Computed values

formula	symmetry	system	theory	remark	result	measured
Nb1 Si2 Ti1	Immm	on the lattice of TiVSi2	AM05	-	DOS within ~0.2 eV of EF 0.501 states/eV per atom; average electron speed at the Fermi level 5.406 10⁵ m/s	-
Al1 As2 In2 N1	P3m1	-	PBEsol	without LO-TO splitting	maximum zone-center phonon frequency (no LO-TO splitting) 498 cm-1	-
α-AgGaO2	R-3m	+1% uniaxial strain along [11-20]	r2SCAN	-	theoretical electronic band gap 1.07 eV	unstrained AgGaO2 (R-3m): optical gap = 2.38 eV (optical onset)
Nb1 Sb1 Zr1	I4/mmm	-	PBEsol+DMFT	-	maximum dynamically screened moment of a d shell in the paramagnetic state 0.091 μB; largest instantaneous d-shell moment m_inst 1.697 μB; quasiparticle mass renormalisation 1.053	-
Ag1 Ge1 In1 Se4	I-4	-	HSE06	-	theoretical direct gap Eg,dir 1.906 eV	-
As1 Ca1 H1	Pnma	-	PBEsol	-	polycrystalline shear wave velocity 2.716 km/s; elastic-constant Debye temperature TD 340.7 K	-
TlHSe	P-1	-	rVV10	-	lowest ω_opt(Γ) (< 0 if imaginary) 23.75 cm-1	-
Ge1 Mg1 Te2	P6_3mc	-	LDA	-	mean atomic volume 30.3 Å^3/atom	-